{"compound": "titanium niobium nitride (Ti4NbN4)", "space_group": "I4/m, No. 87", "system": "(100) surface plane, 13.3 Å thick", "method": "DFT-r2SCAN", "average nearest-neighbor distance [Å]": 2.036, "separation of the film's two opposite outermost atomic planes [Å]": 12.70, "shortest interatomic distance d_min [Å]": 1.916}
{"compound": "CdHgSSe", "space_group": "P3m1, No. 156", "method": "sX-LDA", "computed maximum bandgap in the neighbourhood of the Fermi energy [eV]": 0.341, "computed energy separation between the highest filled and lowest empty states [eV]": 0.341}
{"compound": "silver manganese tin sulfide (Ag2MnSnS4)", "space_group": "I-4, No. 82", "system": "Ga substituting for Sn (Ga_Sn), sublattice concentration 1/4", "method": "DFT-r2SCAN", "lattice parameter a [Å]": 5.753, "lattice constant c [Å]": 11.15, "⟨d_NN⟩ (dopant site, 4-fold coordination) [Å]": 2.288, "ΔV/V (per-atom volumes) [%]": -2.192}
{"compound": "vanadium antimonide (V5Sb4)", "space_group": "I4/m, No. 87", "system": "Nb substituting for vanadium (Nb_V) (12-fold site), sublattice concentration 1/15", "method": "PET-MAD-S 1.6 (machine-learned potential)", "ΔE_sub [eV]": -0.28}
{"compound": "tungsten boride (WB2)", "space_group": "R-3m, No. 166", "system": "(11-20) surface plane, 11.7 Å thick", "experiment": "bulk WB2 (P63/mmc): band gap = 0 eV (metallic, no gap)", "method": "HISS+SOC", "computed energy band gap [eV]": 0.00}
{"compound": "Ir-Pt compound Ir2Pt", "space_group": "P-3m1, No. 164", "method": "DFT-r2SCAN", "mean atomic volume [Å³/atom]": 14.6}
{"compound": "Nb-Pt-Au compound NbPtAu", "space_group": "Cmcm, No. 63", "system": "(010) surface plane, 14.9 Å thick", "method": "PBEsol+DMFT", "maximum long-time d-shell magnetic moment in the paramagnetic phase [μ_B]": 0.204, "max. d-shell μ_inst [μ_B]": 1.779, "quasiparticle mass enhancement 1/Z": 1.099}
{"compound": "Sc3Pt2Au", "space_group": "P4/mmm", "system": "neutral Sc-on-Pt antisite, 24-atom cell, from the pure elements", "method": "DFT-r2SCAN", "formation energy E_f [eV]": 2.75}
{"compound": "Rh2ZnGe", "space_group": "Fm-3m", "system": "(110) surface, 10.6 Å film", "method": "DFT-r2SCAN", "electronic density of states near the Fermi level (within about 0.2 eV) [states/eV per atom]": 0.358}
{"compound": "zirconium vanadium selenide (Zr2VSe6)", "space_group": "R-3, No. 148", "method": "rev-vdW-DF2", "computed energy band gap [eV]": 0.00}
{"compound": "manganese iron copper telluride (MnFeCu2Te4)", "space_group": "P-42m, No. 111", "method": "DFT-r2SCAN", "remark": "not the ground state; doubtful", "E_f [eV atom⁻¹]": -0.18}
{"compound": "Co-Cu-Al compound Co2Cu3Al2", "space_group": "C2/m, No. 12", "method": "DFT-r2SCAN", "electronic density of states near the Fermi level (within about 0.4 eV) [states/eV per atom]": 0.608}
{"compound": "manganese gold oxide (MnAuO3)", "space_group": "P21/m, No. 11", "system": "(100) surface plane, 8.9 Å thick", "method": "DFT-HSE06", "remark": "not the ground state", "ionisation energy [eV]": 7.98}
{"compound": "Nb4Sn3", "space_group": "I4/mmm", "system": "(101) surface, 3.5 Å film", "method": "PET-OMat-S (machine-learned potential)", "surface energy [J/m2]": 1.50}
{"compound": "LaYSc2Zn2In2", "space_group": "P-4m2, No. 115", "method": "DFT-HSE06", "remark": "doubtful: the cell and its end members may not have kept one structure", "energy of mixing ΔE_mix (reference states: YScZnIn and LaScZnIn, both in space group P42/mmc) [meV/atom]": -4.667}
{"compound": "Cu2CdSiSe2Te2", "space_group": "C2, No. 5", "system": "Bi substituting for Si (Bi_Si), sublattice concentration 1/5", "method": "DFT-r2SCAN", "lattice parameter a [Å]": 8.448, "lattice parameter b [Å]": 11.56, "lattice constant c [Å]": 5.977, "⟨d_NN⟩ (dopant site, 4-fold coordination) [Å]": 2.848, "ΔV/V (per-atom volumes) [%]": 2.809}
{"compound": "indium aluminum sulfide (InAlS2)", "space_group": "Ima2, No. 46", "system": "(010) surface plane, 9.0 Å thick", "method": "DFT-r2SCAN", "computed lowest direct band-gap energy E_dir [eV]": 2.869}
{"compound": "Fe8Al", "space_group": "I4/mmm", "system": "Pt substituting for Fe (next to 1 Al and 13 Fe), 1 in 24", "method": "r2SCAN+rVV10", "remark": "doubtful: it includes the strain energy of another functional's geometry", "ΔE_sub [eV]": -0.80}
{"compound": "In2GaAs2Sb", "space_group": "Pmm2, No. 25", "method": "HSE12", "computed maximum bandgap in the neighbourhood of the Fermi energy [eV]": 0.492, "computed energy separation between the highest filled and lowest empty states [eV]": 0.492}
{"compound": "La3CuGeS7", "space_group": "P63, No. 173", "experiment": "a = 10.294 Å (hexagonal)", "method": "DFT-r2SCAN", "lattice parameter a [Å]": 10.37, "lattice constant c [Å]": 5.917}
{"compound": "Hf3Co4Ge2Si2", "space_group": "Immm, No. 71", "method": "AM05", "electronic density of states near the Fermi level (within about 0.4 eV) [states/eV per atom]": 0.655}
{"compound": "tungsten molybdenum vanadium oxide (W2MoVO8)", "space_group": "Cmm2, No. 35", "system": "(010) surface plane, 10.2 Å thick", "method": "DFT (LDA)", "electronic density of states near the Fermi level (within about 0.2 eV) [states/eV per atom]": 0.476, "spin polarization near E_F [%]": 6.45, "maximum local spin moment [μ_B]": 1.090}
{"compound": "(110)-oriented BiTeS surface", "space_group": "C2/m, No. 12", "system": "16.4 Å thick", "method": "DFT-PBEsol", "computed energy band gap [eV]": 0.00}
{"compound": "Mn-Ir-Al compound MnIr3Al2", "space_group": "P-3m1, No. 164", "system": "(10-10) surface plane, 14.7 Å thick", "method": "DFT-PBEsol", "average nearest-neighbor distance [Å]": 2.523, "separation of the film's two opposite outermost atomic planes [Å]": 13.33, "shortest interatomic distance d_min [Å]": 2.403}
{"compound": "(100)-oriented YMn2PN surface", "space_group": "Cmcm, No. 63", "system": "7.1 Å thick", "method": "DFT-PBEsol", "work function [eV]": 3.94}
{"compound": "Pt-Ni-Au compound Pt4NiAu", "space_group": "P4/mmm, No. 123", "method": "OFR2", "electronic density of states near the Fermi level (within about 0.4 eV) [states/eV per atom]": 1.099, "spin polarization near E_F [%]": -12.81, "maximum local spin moment [μ_B]": 0.892}
{"compound": "V2MoB4", "space_group": "Immm", "method": "DFT-PBEsol", "remark": "doubtful: it relaxed to a cell whose proportions differ from the given one's by over 8%", "electronic density of states near the Fermi level (within about 0.4 eV) [states/eV per atom]": 0.406}
{"compound": "Ru-Co-Cu-Al compound RuCo2Cu2Al5", "space_group": "Amm2, No. 38", "method": "DFT-r2SCAN", "volumetric mass density [g/cc]": 6.412, "average nearest-neighbor distance [Å]": 2.509, "lattice parameter a [Å]": 2.988, "lattice parameter b [Å]": 4.077, "lattice constant c [Å]": 20.44, "average nearest-neighbor distance around Co (CN = 8) [Å]": 2.513}
{"compound": "Pt-In compound Pt5In", "space_group": "C2/m, No. 12", "method": "DFT-r2SCAN", "computed energy band gap [eV]": 0.00}
{"compound": "In4GaPSb4", "space_group": "Cm", "system": "neutral In-on-Sb antisite (site 1 of 4), 30-atom cell, from the pure elements", "method": "WC", "remark": "doubtful: it includes the strain energy of another functional's geometry", "formation energy E_f [eV]": 1.42}
{"compound": "4H-ZnS", "space_group": "P63mc, No. 186", "system": "W substituting for Zn (W_Zn) (site 1 of 2), sublattice concentration 1/16", "experiment": "undoped ZnS (4H, P63mc): band gap = 3.85 eV", "method": "DFT-r2SCAN", "computed maximum bandgap in the neighbourhood of the Fermi energy [eV]": 1.992, "computed energy separation between the highest filled and lowest empty states [eV]": 0.335}
{"compound": "rubidium chloride (RbCl)", "space_group": "R3m, No. 160", "system": "S substituting for Cl (S_Cl) (site 2 of 2), doped with 7.14% sulfur", "method": "DFT-PBEsol", "remark": "doubtful: differences from other cells or methods may come from unequal k-meshes, smearings or other settings", "maximum local spin moment [μ_B]": 0.803}